Calculated properties

According to PBEsol+D3(BJ), a sheet of InSe has a computed smallest direct gap of 1.977 eV.
According to DFT-PBEsol, Cd3HgS2Te2 (space group Pmm2) (remark: doubtful: the gap is so narrow that the bands may be crossed or inverted) has a computed smallest direct gap of 0.107 eV.
According to hybrid DFT (HSE06), NaLu2NbO6 (space group P2_1/c) has a computed smallest direct gap of 5.307 eV.
At the ωB97X level, AlInTe3 (space group R3m) shows a computed smallest direct gap of 5.601 eV.
At the DFT (LDA) level, BaLi2HfSe4 (space group I-42m) shows a computed smallest direct gap of 2.375 eV.
Experimentally, N2 (Pa-3) has an optical gap of 8.5 eV (film, 6 K, VUV absorption). At the HSE06+D3 level, elemental nitrogen (space group Immm) (at 6 GPa) shows a computed smallest direct gap of 9.103 eV and a hole mass (harmonic mean over directions) of 2.952 m_e.
At the hybrid DFT (HSE06) level, In3Ga4P3As4 (space group R3m) shows a computed smallest direct gap of 0.720 eV.
According to DFT (r2SCAN), Ca2GeP2 (space group Cmc2_1) has a computed smallest direct gap of 0.862 eV.